Calculated properties

Ge3S2Se in P-3m1 by PBEsol -> C44 73.58 GPa, Voigt-Reuss-Hill Poisson ratio ν_VRH 0.203, polycrystalline longitudinal sound velocity 5.257 km s⁻¹, transverse acoustic velocity vT in polycrystalline form 3.209 km s⁻¹, elastic Debye temperature θD 389.8 K
BGa2Sb3 in P3m1 by PET-MAD-S 1.6 (machine-learned potential) -> C44 35.14 GPa, Voigt-Reuss-Hill Poisson ratio ν_VRH 0.240, Vickers hardness (empirical model) 5.746 GPa, polycrystalline longitudinal sound velocity 4.423 km s⁻¹, transverse acoustic velocity vT in polycrystalline form 2.587 km s⁻¹, elastic Debye temperature θD 291.7 K
CuAu-ordered In0.5Ga0.5Sb by r2SCAN (remark: doubtful) -> C44 32.35 GPa, Voigt-Reuss-Hill Poisson ratio ν_VRH 0.262, Vickers hardness (empirical model) 3.803 GPa, polycrystalline longitudinal sound velocity 3.747 km s⁻¹, transverse acoustic velocity vT in polycrystalline form 2.128 km s⁻¹, elastic Debye temperature θD 222.0 K
beta-tin nitride in P63/m by PBE (remark: doubtful) -> C44 33.29 GPa, Voigt-Reuss-Hill Poisson ratio ν_VRH 0.353, Vickers hardness (empirical model) 5.231 GPa, polycrystalline longitudinal sound velocity 5.178 km s⁻¹, transverse acoustic velocity vT in polycrystalline form 2.466 km s⁻¹, elastic Debye temperature θD 320.1 K [expt.: Sn3N4 (γ, spinel, Fd-3m): Vickers hardness = 11 GPa]
PtZnZr2 in P4mm by MACE-MPA-0 (machine-learned potential) -> C44 54.97 GPa, Voigt-Reuss-Hill Poisson ratio ν_VRH 0.360, polycrystalline longitudinal sound velocity 4.254 km s⁻¹, transverse acoustic velocity vT in polycrystalline form 1.989 km s⁻¹, elastic Debye temperature θD 251.1 K
GaN2Y in P3m1 by PET-OMAD-S (machine-learned potential) -> C44 30.11 GPa, Voigt-Reuss-Hill Poisson ratio ν_VRH 0.377, polycrystalline longitudinal sound velocity 5.791 km s⁻¹, transverse acoustic velocity vT in polycrystalline form 2.576 km s⁻¹, elastic Debye temperature θD 353.8 K
LaSi2TaO8 in I-4m2 by MACE-MPA-0 (machine-learned potential) -> C44 54.82 GPa, Voigt-Reuss-Hill Poisson ratio ν_VRH 0.330, polycrystalline longitudinal sound velocity 6.857 km s⁻¹, transverse acoustic velocity vT in polycrystalline form 3.458 km s⁻¹, elastic Debye temperature θD 502.8 K
ordered Ga0.25Al0.75As0.75P0.25 in R3m by PET-MAD-S 1.6+D3(BJ) (machine-learned potential) -> C44 36.73 GPa, Voigt-Reuss-Hill Poisson ratio ν_VRH 0.258, Vickers hardness (empirical model) 6.315 GPa, polycrystalline longitudinal sound velocity 5.775 km s⁻¹, transverse acoustic velocity vT in polycrystalline form 3.298 km s⁻¹, elastic Debye temperature θD 389.8 K
Al2CuTi in R3m by PET-OMat-S (machine-learned potential) -> C44 43.49 GPa, Voigt-Reuss-Hill Poisson ratio ν_VRH 0.334, polycrystalline longitudinal sound velocity 5.815 km s⁻¹, transverse acoustic velocity vT in polycrystalline form 2.905 km s⁻¹, elastic Debye temperature θD 390.7 K
rocksalt zirconium nitride by r2SCAN+rVV10 -> C44 124.3 GPa, Voigt-Reuss-Hill Poisson ratio ν_VRH 0.254, polycrystalline longitudinal sound velocity 8.128 km s⁻¹, transverse acoustic velocity vT in polycrystalline form 4.670 km s⁻¹, elastic Debye temperature θD 674.4 K [expt.: C44 = 138 GPa (rock salt), Poisson's ratio = 0.22 (sound velocity), Debye temperature = 515 K (B1, calorimetric, computed per mole of metal atoms only, low-temperature specific heat)]
Sc2Hf3C4P in R3m by MACE-MPA-0 (machine-learned potential) -> C44 124.1 GPa
As2Be2Mg in P-3m1 by MACE-MPA-0 (machine-learned potential) -> C44 23.32 GPa, Voigt-Reuss-Hill Poisson ratio ν_VRH 0.296, polycrystalline longitudinal sound velocity 5.804 km s⁻¹, transverse acoustic velocity vT in polycrystalline form 3.125 km s⁻¹, elastic Debye temperature θD 410.0 K
wurtzite zinc telluride in P63mc by LDA -> C44 21.50 GPa, Voigt-Reuss-Hill Poisson ratio ν_VRH 0.296, polycrystalline longitudinal sound velocity 3.897 km s⁻¹, transverse acoustic velocity vT in polycrystalline form 2.096 km s⁻¹, elastic Debye temperature θD 233.1 K [expt.: ZnTe (F-43m): Poisson's ratio = 0.31, longitudinal speed of sound = 3.8 km/s (298 K), Debye temperature = 225 K (from low-temperature elastic constants, on a single crystal)]
Fe9Ni2Pt in P4/mmm by EAM (force field) (remark: doubtful: it relaxed to a cell whose proportions differ from the given one's by over 8%) -> C44 118.8 GPa
AsInNSb in P3m1 by PBE -> C44 22.29 GPa, Voigt-Reuss-Hill Poisson ratio ν_VRH 0.363, polycrystalline longitudinal sound velocity 3.941 km s⁻¹, transverse acoustic velocity vT in polycrystalline form 1.826 km s⁻¹, elastic Debye temperature θD 212.8 K
fcc titanium by LDA -> C44 52.86 GPa